r2SCAN predicts that Cu₂SnS₃(1 0 0) [Cmc2₁] (17.0 Å thin film) has a VBM depth below vacuum of 4.98 eV. In experiments on Cu2SnS3 (Cc), the ionisation energy is 5.18 eV (powder, photoemission yield spectroscopy). vdW-DF3-opt1 predicts that LaYCu₂S₂Te₂ [Pc] has a volume per atom of 22.0 Å³/atom. PBEsol gives As incorporated on the Se sublattice in Cu₂CdSnS₂Se₂ [C2] (1 of 8 replaced) an energy of substitution of 1.02 eV. vdW-DF-C09 predicts that a 2D sheet of GaTeSiAs [P3m1] (layer count 3) (remark: doubtful) has a VBM depth below vacuum of 5.24 eV. GW (G0W0@r²SCAN) gives a 2D sheet of PtS₂ [R-3m] (layer count 2) a theoretical direct band gap of 2.677 eV. PBEsol gives Co₃PdFe [Cmcm] an E_form of 0.06 eV atom⁻¹. MACE-MPA-0 (machine-learned potential) gives GdY₃C₈ [Immm] a volume per atom of 14.1 Å³/atom. PBEsol gives a (100) film of HfZrCoAs (about 10 Å thick (on the ordered crystal's own axes), with Bi for the outermost As) a theoretical band-gap energy of 0.00 eV. spline MEAM (force field) predicts that Ti(10-11) [P6/mmm] (11.4 Å thin film) has a surface formation energy of 1.60 J m⁻². Experimentally, Ti (phase not stated) has a mean surface energy of 1.7 J/m² (high temperature, printed temperature unit doubtful). PBEsol gives LaRh₂CoB [P4/mmm] a lattice parameter a of 4.212 Å and a c-axis length of 4.052 Å. r2SCAN predicts that the (100) surface of FePt3 [I4/mmm] (5.8 Å film) has a mean NN distance of 2.677 Å, a vertical distance between the film's topmost and bottommost nuclei of 3.901 Å and a minimum nearest-neighbour distance of 2.649 Å. HSE12s predicts that Fr3IrF6 [Fm-3m] has a theoretical band-gap energy of 4.20 eV. PBEsol gives Co₆Al₅Ge [Cmmm] a density of states N(E) averaged over approximately EF ± 0.4 eV of 0.550 states/eV per atom, a degree of spin polarisation around EF of 18.52 %, a G_Hill of 82.51 GPa, a Hill-averaged Young's modulus of 216.8 GPa, a largest single-site spin moment (m_max) of 0.267 μB and a νH of 0.314. r2SCAN predicts that In incorporated on the Ge sublattice (site 8 of 11) in ordered Ge₀.₆₈₇₅Si₀.₃₁₂₅ [Cm] (1 of 33 replaced) (remark: doubtful) has an energy of substitution of 0.89 eV. HISS predicts that Cd incorporated on the Sc sublattice in ScGaAlInN₄ [Pm] (1 of 4 replaced) (remark: doubtful) has a theoretical largest energy gap near the Fermi level of 1.825 eV. PET-OMat-S (machine-learned potential) predicts that TaNbCr₂Mo₈ [C2/m] has an E_form of 0.01 eV atom⁻¹.